Simulation summary

Y3RuSn3Ge2 (P-62m) by optB88-vdW → ΔHf -0.5 eV/atom
ZrMo2Se8 (P-3m1) by HSE06+D3(BJ) → ΔHf -0.2 eV/atom
KIF (I4/mmm) by WC → ΔHf -2.1 eV/atom
Ti4Mn3Fe (P4/mmm) by r2SCAN-L (remark: doubtful: it includes the strain energy of another functional's geometry) → ΔHf -0.3 eV/atom
Co3Pt7 (C2/m) by r2SCAN-L (remark: doubtful: it includes the strain energy of another functional's geometry) → ΔHf 0.0 eV/atom
MgSrCaFeO6 (F-43m) by r²SCAN → ΔHf -2.0 eV/atom
Mn2CuIn3 (P4/mmm) by SOGGA → ΔHf 0.2 eV/atom
Sc2PtCoGa4 (Amm2) by LDA (remark: doubtful: it includes the strain energy of another functional's geometry) → ΔHf -0.7 eV/atom
Bi2SbTe4 (Imma) by r2SCAN+SOC (remark: doubtful: it includes the strain energy of another functional's geometry) → ΔHf -0.1 eV/atom
HfWO5 (C2/m), ordered, space group Cm, 71% unlike pairs by LAK (remark: doubtful: it includes the strain energy of another functional's geometry) → ΔHf -3.0 eV/atom
Li2C2N2SeS (Pm) by RPA@r2SCAN (remark: doubtful: it includes the strain energy of another functional's geometry) → ΔHf -0.4 eV/atom
Ce2CuRh5B2 (I4/mmm) by r²SCAN (remark: doubtful: it includes the strain energy of another functional's geometry) → ΔHf -0.6 eV/atom
Ta3NbSn2O12 (P1) by r²SCAN (remark: doubtful: it includes the strain energy of another functional's geometry) → ΔHf -2.7 eV/atom
Au4AgGa (Cmmm) by MACE-MPA-0 (machine-learned potential) → ΔHf -0.1 eV/atom
Nb2CoSb (P21/m) by r²SCAN → ΔHf -0.1 eV/atom
Nb4W3Mo2 (P-3m1) by r²SCAN → ΔHf -0.1 eV/atom
LiAgNaTaTe4 (P222) by GAM (remark: doubtful: it includes the strain energy of another functional's geometry) → ΔHf -0.3 eV/atom
La4Ir3Ge (Pmm2) by MACE-MPA-0 (machine-learned potential) → ΔHf -0.8 eV/atom
Sr3ZnSb2O9 (P-3m1) by HSE06 → ΔHf -2.2 eV/atom
LiAg2TlSe2 (P-3m1) by r²SCAN → ΔHf -0.5 eV/atom
FeNiAl2 (P4/mmm) by HSE06 (remark: doubtful: the reference from which the result counts may be unsound) → ΔHf -0.3 eV/atom; vs measured: AlFe0.5Ni0.5 (alloy, Pm-3m): formation enthalpy = -89 kJ/mol, or -0.4612 eV/atom (high-temperature direct synthesis calorimetry)
diindium trioxide (Cmcm) by MACE-MPA-0 (machine-learned potential) → ΔHf -1.6 eV/atom; vs measured: In2O3 (cubic, Ia-3): formation enthalpy = -925.79 kJ/mol (298.15 K)
rock-salt magnesium monosulfide (Fm-3m) by vdW-DF3-opt2 → ΔHf -1.6 eV/atom; vs measured: formation enthalpy = -347 kJ/mol (298 K)
PuAl (P4/mmm) by r²SCAN → ΔHf -0.4 eV/atom